{"compound": "Ga3Cu2La", "space_group": "P6/mmm", "system": "+0.8% isotropic strain within the (10-10) plane", "method": "r2SCAN", "density of states within about 0.2 eV of the Fermi energy [states/eV per atom]": 0.281, "strain energy [meV/atom]": 1.235, "average in-plane stress (tensile positive) [GPa]": 1.428}
{"compound": "TiAgZnCd", "space_group": "P4mm", "method": "GAM", "density of states within about 0.2 eV of the Fermi energy [states/eV per atom]": 0.782, "average band velocity magnitude at E_F [10⁵ m/s]": 3.601}
{"compound": "NbIrCo", "space_group": "P63/mmc", "system": "+3.6% uniaxial strain along [11-20]", "method": "HSE06", "density of states within about 0.2 eV of the Fermi energy [states/eV per atom]": 0.513, "strain energy [meV/atom]": 19.53, "uniaxial stress σ (positive in tension) [GPa]": 12.84}
{"compound": "BiRu2Mn", "space_group": "Fm-3m", "system": "with the lattice vectors of MnRu2Sb", "method": "WC", "density of states within about 0.2 eV of the Fermi energy [states/eV per atom]": 0.718, "average band velocity magnitude at E_F [10⁵ m/s]": 2.762, "spin polarisation near the Fermi level [%]": 92.96, "max. atomic spin moment m_s [μB]": 3.418}
{"compound": "L10 NiFe", "space_group": "P4/mmm", "method": "PBEsol", "density of states within about 0.2 eV of the Fermi energy [states/eV per atom]": 0.631, "average band velocity magnitude at E_F [10⁵ m/s]": 4.507, "spin polarisation near the Fermi level [%]": -31.57, "max. atomic spin moment m_s [μB]": 2.598, "measured": "Fe0.5Ni0.5 (alloy, Fm-3m): ordered moment 2.6 μB (for Fe, neutron diffraction and magnetometry)"}
{"compound": "InAgTi2", "space_group": "P4/mmm", "method": "HSE06", "density of states within about 0.2 eV of the Fermi energy [states/eV per atom]": 0.451, "spin polarisation near the Fermi level [%]": 19.51, "max. atomic spin moment m_s [μB]": 0.911}
{"compound": "Ru2SrAs2", "space_group": "I4/mmm", "method": "PBEsol", "density of states within about 0.2 eV of the Fermi energy [states/eV per atom]": 0.337, "VRH shear modulus G [GPa]": 47.85, "modulus of elasticity (Hill average) [GPa]": 119.9, "second-order elastic constant C11 [GPa]": 211.5, "second-order elastic constant C12 [GPa]": 84.04, "second-order elastic constant C13 [GPa]": 58.77}
{"compound": "MgAgAuY", "space_group": "F-43m", "method": "r2SCAN", "density of states within about 0.2 eV of the Fermi energy [states/eV per atom]": 0.585, "average band velocity magnitude at E_F [10⁵ m/s]": 6.297, "Drude ħω_p (rms average over x, y and z) [eV]": 5.746, "mean ρ_0 × λ over crystal directions [10⁻¹⁶ Ω m²]": 10.69}
{"compound": "Ag2Au3", "space_group": "C2/m", "system": "-2.4% isotropic strain within the (001) plane", "method": "MGGAC", "density of states within about 0.2 eV of the Fermi energy [states/eV per atom]": 0.262}
{"compound": "PtTe", "space_group": "R-3m", "method": "optB88-vdW", "density of states within about 0.2 eV of the Fermi energy [states/eV per atom]": 0.525, "average band velocity magnitude at E_F [10⁵ m/s]": 6.996}
{"compound": "PtMnTiHf", "space_group": "P4mm", "method": "PBEsol", "density of states within about 0.2 eV of the Fermi energy [states/eV per atom]": 0.655, "average band velocity magnitude at E_F [10⁵ m/s]": 3.802}
{"compound": "SnCo2Mn", "space_group": "Fm-3m", "system": "under uniaxial strain of -3% in the [110] direction", "method": "r2SCAN", "density of states within about 0.2 eV of the Fermi energy [states/eV per atom]": 0.409, "average band velocity magnitude at E_F [10⁵ m/s]": 5.014, "spin polarisation near the Fermi level [%]": 24.82, "max. atomic spin moment m_s [μB]": 3.434, "strain energy [meV/atom]": 9.103, "uniaxial stress σ (positive in tension) [GPa]": -7.371, "measured": "unstrained SnCo2Mn (L2_1, Fm-3m): ordered moment 3.6 μB (for Mn)"}
{"compound": "ordered Mg0.5Zn0.5Ti", "space_group": "P4mm", "system": "with the lattice vectors of MgSc2Zn", "method": "WC", "density of states within about 0.2 eV of the Fermi energy [states/eV per atom]": 0.874, "average band velocity magnitude at E_F [10⁵ m/s]": 2.600}
{"compound": "Mo3TaW2", "space_group": "Cmm2", "system": "with the lattice vectors of Ti2TaMo3", "method": "r2SCAN+SOC", "density of states within about 0.2 eV of the Fermi energy [states/eV per atom]": 0.455}
{"compound": "Si4C3Ge", "space_group": "Pmm2", "system": "at 6 GPa", "method": "LDA", "density of states within about 0.2 eV of the Fermi energy [states/eV per atom]": 0.099}
{"compound": "ordered Sn0.5Ge0.5", "space_group": "R-3m", "method": "r2SCAN", "density of states within about 0.2 eV of the Fermi energy [states/eV per atom]": 0.142}
{"compound": "Ga2Mo2LaC", "space_group": "P4/mmm", "method": "HSE12s", "density of states within about 0.2 eV of the Fermi energy [states/eV per atom]": 0.344, "VRH shear modulus G [GPa]": 110.2, "modulus of elasticity (Hill average) [GPa]": 268.6, "second-order elastic constant C11 [GPa]": 382.7, "second-order elastic constant C12 [GPa]": 72.04, "second-order elastic constant C13 [GPa]": 81.02}
{"compound": "Au3Cr", "space_group": "Pm-3m", "method": "WC", "density of states within about 0.2 eV of the Fermi energy [states/eV per atom]": 0.382, "average band velocity magnitude at E_F [10⁵ m/s]": 5.838, "spin polarisation near the Fermi level [%]": -6.06, "max. atomic spin moment m_s [μB]": 3.857}
{"compound": "Al4CuPd2", "space_group": "P4/mmm", "method": "MS2", "density of states within about 0.2 eV of the Fermi energy [states/eV per atom]": 0.279}
{"compound": "ZrNi2Cd3", "space_group": "P6/mmm", "method": "r2SCAN+rVV10", "density of states within about 0.2 eV of the Fermi energy [states/eV per atom]": 0.717}
{"compound": "Rh4Ti2SiGe", "space_group": "Cmmm", "method": "optB88-vdW", "density of states within about 0.2 eV of the Fermi energy [states/eV per atom]": 0.452}
{"compound": "HfLaMg6", "space_group": "P4/mmm", "method": "r2SCAN", "density of states within about 0.2 eV of the Fermi energy [states/eV per atom]": 0.508}
{"compound": "B2 NiMn", "space_group": "Pm-3m", "system": "+1.5% uniaxial strain along [111]", "method": "r2SCAN+SOC", "density of states within about 0.2 eV of the Fermi energy [states/eV per atom]": 0.535, "max. atomic spin moment m_s [μB]": 3.863, "max. abs. orbital moment on a single atom [μB]": 0.048}
{"compound": "L12-ordered PtFe3", "system": "(111) plane strained biaxially by +3%, remaining dimensions unchanged", "method": "LDA", "density of states within about 0.2 eV of the Fermi energy [states/eV per atom]": 1.798, "average band velocity magnitude at E_F [10⁵ m/s]": 2.549, "spin polarisation near the Fermi level [%]": 32.03, "max. atomic spin moment m_s [μB]": 1.512, "measured": "unstrained PtFe3 (Pm-3m): ordered moment 2.7 μB (for Fe)"}
{"compound": "CuO", "space_group": "P4_2/mmc", "system": "with the lattice vectors of AgO", "method": "BLYP", "density of states within about 0.2 eV of the Fermi energy [states/eV per atom]": 0.682, "average band velocity magnitude at E_F [10⁵ m/s]": 2.552}
{"compound": "RhPd5V2", "space_group": "I4/mmm", "method": "PBEsol", "density of states within about 0.2 eV of the Fermi energy [states/eV per atom]": 1.125, "spin polarisation near the Fermi level [%]": 74.14, "VRH shear modulus G [GPa]": 103.5, "modulus of elasticity (Hill average) [GPa]": 269.2, "second-order elastic constant C11 [GPa]": 391.4, "second-order elastic constant C12 [GPa]": 111.2}
{"compound": "CrSi2", "space_group": "P4/mmm", "method": "HSE06", "remark": "not the ground state", "density of states within about 0.2 eV of the Fermi energy [states/eV per atom]": 0.198, "spin polarisation near the Fermi level [%]": -60.53, "VRH shear modulus G [GPa]": 109.7, "modulus of elasticity (Hill average) [GPa]": 266.1, "second-order elastic constant C11 [GPa]": 283.4, "second-order elastic constant C12 [GPa]": 63.39, "measured": "CrSi2 (P6222): shear modulus 147 GPa, Young's modulus 347 GPa"}
{"compound": "Mg2PtSn", "space_group": "P63/mmc", "method": "r2SCAN+D3(BJ)-ATM", "density of states within about 0.2 eV of the Fermi energy [states/eV per atom]": 0.193}
{"compound": "Y2Ni2Ga", "space_group": "Immm", "system": "+1.5% biaxial strain in the (001) plane", "method": "HSE06", "density of states within about 0.2 eV of the Fermi energy [states/eV per atom]": 0.463, "strain energy [meV/atom]": 4.594, "average in-plane stress (tensile positive) [GPa]": 2.585}
{"compound": "Mn2Fe7", "space_group": "P-31m", "method": "PBEsol", "remark": "not the ground state; doubtful", "density of states within about 0.2 eV of the Fermi energy [states/eV per atom]": 1.618, "VRH shear modulus G [GPa]": 175.2, "modulus of elasticity (Hill average) [GPa]": 444.2, "second-order elastic constant C11 [GPa]": 604.3, "second-order elastic constant C12 [GPa]": 202.5, "second-order elastic constant C13 [GPa]": 149.2}
{"compound": "Al3NiPtCo", "space_group": "P4mm", "method": "r2SCAN", "density of states within about 0.2 eV of the Fermi energy [states/eV per atom]": 0.440}
{"compound": "Cu3Si", "space_group": "P6_3/mmc", "method": "HSE12", "density of states within about 0.2 eV of the Fermi energy [states/eV per atom]": 0.241, "relative energy E_rel (reference: I4/mmm structure) [meV/atom]": -10.96}